First-principles data

zincblende gallium(III) antimonide [F-43m, no. 216], 2 GPa; HSE06; computed E_gap: 1.07 eV; vs observed: GaSb (zincblende, F-43m) at ambient pressure: band gap 0.81 eV (4 K)
Pb5SeTe4 [I4/mmm]; PBEsol; computed E_gap: 0.52 eV
magnesium cadmium zinc oxide (Mg2CdZnO4) [P4/mmm, no. 123], -1% uniaxial deformation along [110]; LDA (remark: doubtful: the gap is so narrow that the bands may be crossed or inverted); computed E_gap: 0.03 eV
Al4SSeTe2 [P3m1, no. 156]; GW (G0W0 from PBEsol); computed E_gap: 1.55 eV